At the Stillinger-Weber (force field) level, Cd5ZnSSe5 (space group R3, rhombohedral) (+0.5% equibiaxial strain in (0001)) (remark: without LO-TO splitting) shows a top optical phonon of 353 cm-1. At the PET-OMat-S (machine-learned potential) level, MgSc2Pd3 (space group P4/mmm, tetragonal) (+3.6% [110] uniaxial strain, lateral dimensions fixed) (remark: without LO-TO splitting) shows a top optical phonon of 254 cm-1. At the hybrid DFT (HSE06) level, HfTi3Mo2Pt2 (space group I4mm) (remark: without LO-TO splitting) shows a top optical phonon of 306 cm-1. According to DFT (r2SCAN), GaAlN2 (space group P3m1, trigonal) (remark: without LO-TO splitting) has a top optical phonon of 723 cm-1. At the DFT (PBEsol) level, Al3PAsSb (space group C222_1, orthorhombic) (remark: without LO-TO splitting) shows a top optical phonon of 414 cm-1. According to DFT (PBEsol), LuC3O6H3 (space group R3m, rhombohedral) (remark: without LO-TO splitting) has a top optical phonon of 2952 cm-1. According to hybrid DFT (HSE06), SnPb3Se3Te (space group R3m, rhombohedral) (remark: without LO-TO splitting) has a top optical phonon of 159 cm-1. According to PET-OMAD-S (machine-learned potential), chalcopyrite ZnGeAs2 (space group I-42d, tetragonal) (remark: without LO-TO splitting) has a top optical phonon of 266 cm-1. In the lab, it shows a highest zone-centre phonon of 276 cm⁻¹ (room-temperature micro-Raman).